[PET-OMAD-S (machine-learned potential)] ZnIn2S4 [Fd-3m], +1.6% uniaxial strain along [111]: atomic volume = 21.3 Å^3/atom; vs measured: unstrained ZnIn2S4 (Fd-3m): volume = 21.21 Å³/atom (diffraction)
[PBE] HfNiGeSi [Pm]: electronic density of states near the Fermi level (within about 0.2 eV) = 0.541 states/eV per atom
[LDA] In4PAs3 [Cmmm]: calculated VBM–CBM gap = 0.00 eV
[PET-OMAD-S (machine-learned potential)] SnSi4CGe4 [R3m]: G_VRH = 35.90 GPa, E_Hill = 93.33 GPa, elastic stiffness coefficient c11 = 117.8 GPa, elastic stiffness coefficient c12 = 54.09 GPa, elastic stiffness coefficient c13 = 48.88 GPa, elastic stiffness coefficient c33 = 166.4 GPa
[PBEsol] HfZr2SnS8 [I-4], at 2 GPa: volume change = -1.889 %
[PBE0@PBE] GeHf3O8 [P312]: calculated lowest direct bandgap = 6.963 eV
[PBE] Ga2PAs [R3m], lattice fixed to that of In2PAs: avg. NN distance rNN = 2.595 Å, average nearest-neighbor distance at the 4-coordinate Ga site = 2.630 Å
[rigid-ion Morse (force field)] Sc2Ti2O7 [C2/m], +0.75% biaxial strain parallel to (010): atomic volume = 13.3 Å^3/atom